Computed values

Formula, Symmetry, Case, Theory, Remark, Result, measured
HfSn3S2Se6, "P2/m, No. 10", "Te dopant on a S site (Te_S), 1 in every 4 substituted", vdW-DF2, -, calculated gap between filled and empty levels 0.000 eV, -
Mo2RhCo5, Amm2, "Nb substituting for Mo (site 1 of 2), 1 in 8", GGA-PBEsol, "doubtful: the average over energy may be far from the value at the Fermi level itself, and can even change the other way", density of states within about 0.4 eV of the Fermi level 0.882 states/eV per atom; spin polarisation near the Fermi level -1.93 %, -
Nb2WMo, Fm-3m, "(110) surface, 6.8 Å film", LDA, -, work function 4.47 eV, -
Ba2SrPt7B2, "C2/m, No. 12", "neutral missing Ba atom (v_Ba), 36-atom supercell, referenced to the pure elements", GGA-PBEsol, -, defect formation energy 2.33 eV, -
Hf3SSe2Te3, "R3, No. 146", "two-dimensional crystal, 2 monolayers", r2SCAN+D3(BJ), -, cleavage energy 0.34 J/m2, -
3R-TaSe2, R3m, -, r2SCAN+D3(BJ), -, volume 22.1 Å³/atom, TaSe2 (P63/mmc): volume 21.75 Å³/atom (diffraction)
Fe3Ge, "Pm-3m, No. 221", "In dopant on a Fe site (In_Fe), 1 in every 24 substituted", r²SCAN, -, density of states within about 0.4 eV of the Fermi level 0.491 states/eV per atom; spin polarisation near the Fermi level -18.75 %; net spin moment of the cell 61.92 μB; largest spin moment on one atom 2.842 μB, -
(110)-oriented Fe2Ir surface, "C2/m, No. 12", 10.5 Å thick film, HSE, -, density of states within about 0.2 eV of the Fermi level 0.391 states/eV per atom; spin polarisation near the Fermi level -31.79 %; largest spin moment on one atom 3.469 μB, -
InCoF6, "R-3, No. 148", "neutral missing Co atom (v_Co), 32-site supercell", r²SCAN, -, spin polarisation near the Fermi level -72.70 %; net spin moment of the cell 15 μB; largest spin moment on one atom 3.394 μB, -
(100)-oriented Pt4CuGa surface, "C2/m, No. 12", 11.0 Å thick film, optPBE-vdW, doubtful: it includes the strain energy of another functional's geometry, surface energy 1.69 J/m2, -
SrMg6Au4, "P-6m2, No. 187", "neutral missing Mg atom (v_Mg) (11-fold site), 33-site supercell", PBEsol+D3(BJ), -, density of states within about 0.4 eV of the Fermi level 0.421 states/eV per atom, -
Mo3Si5C8, "R3m, No. 160", -, SCAN+rVV10, doubtful: it includes the strain energy of another functional's geometry, energy of formation 0.13 eV/atom, -